DFT results

| crystal | symmetry | functional | remark | average volume per atom [Å3/atom] | experimental value |
|---|---|---|---|---|---|
| Co2HfSi2 | Fmmm, orthorhombic | N12 | - | 13.0 | - |
| Ag2ZnTiSe4 | C2 | DFT-HSE06 | - | 25.3 | - |
| Al3CoCu2Sc2Zr | Amm2, orthorhombic | DFT-PBEsol | - | 16.0 | - |
| CoIr4Ru4 | I4/mmm, tetragonal | PET-OMat-S (machine-learned potential) | - | 13.8 | - |
| Nb3TlV2 | Cmmm, orthorhombic | DFT-HSE06 | - | 17.1 | - |
| CoMg2MnN2Ni4 | I4/mmm, tetragonal | SevenNet-0 (machine-learned potential) | not the ground state | 11.4 | - |
| Hf2CoNi6 | C2/m | DFT-PBEsol | - | 12.3 | - |
| Cd2MgS2Se4Zn3 | Cm, monoclinic | DFT-r2SCAN | - | 24.1 | - |
| FeIr8 | I4/mmm, tetragonal | DFT-r2SCAN | - | 14.0 | - |
| MoReSn2W2 | Cmcm, orthorhombic | r2SCAN+rVV10 | - | 18.2 | - |
| NbTe3 | Cmcm, orthorhombic | r2SCAN+D3(BJ) | - | 26.4 | - |
| HfN | P-62m | DFT-PBEsol | - | 12.5 | HfN (Fm-3m): volume 11.53 Å³/atom (diffraction) |
| TaTi2Nb12 | I4/m | SevenNet-0 (machine-learned potential) | - | 18.1 | - |
| Zr6SiGe5 | C2 | DFT-PBEsol | - | 18.1 | - |
| Co2Ni3RuTa2 | Amm2, orthorhombic | DFT-PBEsol | - | 12.2 | - |
| Ag3Al | P-6m2, hexagonal | DFT-PBEsol | - | 16.3 | - |
| Fe2PdPt5V | Fmm2, orthorhombic | MACE-MPA-0 (machine-learned potential) | - | 14.5 | - |
| Cu3NiTi4 | Pmm2, orthorhombic | DFT-PBEsol | - | 13.6 | - |
| AsCaPPd2 | I4mm, tetragonal | DFT-r2SCAN | - | 17.8 | - |
| Cs2MgI4 | I4/mmm | vdW-DF2 | - | 49.2 | - |
| Au6MgPd | Fmmm, orthorhombic | DFT-PBEsol | - | 16.6 | - |
| SZr2 | P-3m1, trigonal | PET-MAD-S 1.6 (machine-learned potential) | - | 20.3 | - |
| Ca3CrN3 | Cmcm | DFT-r2SCAN | - | 15.4 | volume 15.72 Å³/atom (diffraction) |
| Co2CuTi3 | P-3m1, trigonal | SevenNet-0 (machine-learned potential) | - | 13.5 | - |